First-principles data

formula & space group & theory & result & measured \\
\hline
cotunnite-type BaBr2 & - & vdW-DF2 & a-axis length 8.520 Å; lattice parameter b 5.098 Å; lattice parameter c 10.221 Å & a = 8.276, b = 4.956, c = 9.919 Å (diffraction, on the paper's own axes) \\
orthorhombic PdSe2 & Pbca & HSE06+D3 & a-axis length 5.700 Å; lattice parameter b 5.817 Å; lattice parameter c 7.551 Å & a = 5.741, b = 5.866, c = 7.691 Å (powder, on the paper's own axes) \\
trigonal Li2ZrF6 & - & LAK & a-axis length 4.938 Å; lattice parameter c 4.650 Å & a = 4.973, c = 4.658 Å (diffraction) \\
Er2CdS4 & Fd-3m & MS2 & a-axis length 11.120 Å & a = 11.198 Å (spinel) \\